Computed values

Formula & Symmetry & System & Functional & Remark & Result & measured \\
\hline
Sr$_2$ZnN$_2$ & I4/mmm & biaxially strained by +2% in the (001) plane, cell otherwise fixed & PET-MAD-S 1.6 (machine-learned potential) & - & lowest optical phonon at the zone centre (negative if imaginary) 119.0 cm⁻¹ & - \\
ZnO & P4$_2$/mmc & - & SevenNet-0 (machine-learned potential) & without LO-TO splitting & highest zone-center phonon 556 cm-1 & ZnO (P63mc): highest zone-centre phonon 551.7 cm⁻¹ (single crystal, 10 K, inelastic neutron scattering) \\
RuCo$_5$ & P2/m & uniaxially strained by +1% along [010] & PBE & - & longest distance from Co to its first shell of neighbours 2.573 Å; mean transverse strain -0.303 % & - \\
In$_4$SbN$_3$ & P$\bar{4}$3m & - & r²SCAN+D3(BJ)-ATM & - & formation energy 0.2 eV/atom & - \\
SnZnSeTe & Pm & (001) plane strained biaxially by -3% & r²SCAN & - & volume 29 Å³/atom & - \\
InGa2PSb2 & I-4m2 & - & r²SCAN & - & shear modulus (Hill average) 32.61 GPa; Young's modulus (Hill average) 82.43 GPa; elastic constant C11 108.1 GPa; elastic constant C12 22.76 GPa; elastic constant C13 42.68 GPa & - \\
L12 Ni3Pd & Pm-3m & spins ferromagnetic & PBE & doubtful & mean Fermi velocity 2.378 10⁵ m/s & - \\
Pb$_2$Si$_3$C$_4$Ge & P3m1 & - & rev-vdW-DF2 & - & density 6.798 g/cm³; mean distance to the nearest neighbour 2.077 Å; lattice constant a 3.197 Å; lattice constant c 17.10 Å; mean distance from the Pb site to its first shell of neighbours 2.275 Å & - \\
MoSTe & R3m & - & PBE+D3(BJ) & - & formation energy -0.6 eV/atom & - \\
FeNiGe$_2$O$_6$ & R$\bar{3}$ & - & RPBE & not the ground state & density of states within about 0.2 eV of the Fermi level 0.684 states/eV per atom; spin polarisation near the Fermi level -99.98 %; largest spin moment on one atom 3.739 μB & - \\
sulvanite-type Cu$_3$TaS$_4$ & P$\bar{4}$3m & - & PBEsol & - & bulk modulus 46 GPa & - \\
VSnO$_4$ & Cmmm & P = 3 GPa & PBEsol & - & density of states within about 0.2 eV of the Fermi level 0.347 states/eV per atom; spin polarisation near the Fermi level 100 %; largest spin moment on one atom 0.984 μB & - \\
ScCu3Se3 & R-3 & at 15 GPa & r²SCAN & - & electron effective mass 0.79 m_e & - \\
ZrS & P4/nmm & (001) plane strained biaxially by -0.75% & SevenNet-l3i5 (machine-learned potential) & - & energy relative to the unstrained cell 1.579 meV/atom; mean in-plane stress, positive in tension -1.966 GPa & - \\
BiRuO3 & R3m & - & revPBE & - & magnetic moment 0.2 μB/atom & - \\
K2HgTiTe4 & I-42m & -4.5% biaxial strain in the (001) plane, other dimensions held & MACE-MPA-0+D3(BJ) (machine-learned potential) & - & lowest optical phonon at the zone centre (negative if imaginary) 19.51 cm⁻¹ & - \\
MnNbS$_4$ & Amm2 & biaxially strained by +2.4% in the (100) plane, cell otherwise fixed & rev-vdW-DF2 & - & largest spin moment on one atom 2.567 μB; mean in-plane stress, positive in tension 3.926 GPa & - \\
BaPbNb$_2$O$_6$ & P4/mmm & - & PBEsol & - & volume 13 Å³/atom & - \\
Mo6PbSe4S4 & P-1 & -0.5% biaxial strain in the (001) plane & PBE & - & volume 20 Å³/atom & - \\
KCuCl$_2$ & P4/mmm & - & PBE & - & volume 24 Å³/atom & - \\
BaCaHf2O6 & Pm & - & PBE & - & calculated band gap 3.5 eV & - \\
Al$_2$PAs & R3m & uniaxially strained by +1% along [0001] & PBEsol & - & lowest optical phonon at the zone centre (negative if imaginary) 86.91 cm⁻¹; mean electronic relative permittivity 8.962 & - \\
CrS$_2$BiO$_8$ & Aem2 & - & PBE+U & - & largest spin moment on one atom 1.290 μB & - \\
CdI2-type HfSe$_2$ & - & (0001) plane strained biaxially by -0.75% & GW (G₀W₀@LDA) & - & calculated band gap 0.6 eV & unstrained HfSe2 (P-3m1): band gap 1.1 eV \\
Sb$_2$S & Cmce & P = 6 GPa & PBEsol & - & volume 22 Å³/atom & - \\
alpha-BeI$_2$ & - & - & LDA & doubtful & hole mass (harmonic mean over directions) 1.852 m_e & - \\
CaMg$_2$Bi$_2$ & P$\bar{3}$m1 & - & LDA & - & volume 28 Å³/atom & volume 29.57 Å³/atom (173 K, diffraction) \\
Li$_2$AuSn & F$\bar{4}$3m & (111) plane strained biaxially by -2.4% & rev-vdW-DF2 & - & volume 17 Å³/atom & unstrained Li2AuSn (F-43m): volume 16.68 Å³/atom (diffraction) \\
BN & Fmm2 & (010) plane strained biaxially by +4.5% & rev-vdW-DF2 & - & longest distance from N to its first shell of neighbours 1.516 Å; strain normal to the (010) plane 0.169 % & - \\
MgIn$_2$HfO$_6$ & P$\bar{3}$m1 & uniaxially strained by +1.5% along [11$\bar{2}$0] & r²SCAN+D3(BJ)-ATM & - & electron effective mass 0.33 m_e & - \\
BaMgTe$_2$O$_7$ & Ama2 & uniaxially strained by +1.5% along [100] & LDA & - & calculated band gap 2.1 eV & - \\
In3Ga3N4As2 & P3m1 & -1% biaxial strain in the (10-10) plane & PBE & - & lattice constant c 17.98 Å; density 6.024 g/cm³; mean distance to the nearest neighbour 2.184 Å; shortest distance from As to its first shell of neighbours 2.358 Å; longest distance from As to its first shell of neighbours 2.499 Å; strain normal to the (10-10) plane 0.785 % & - \\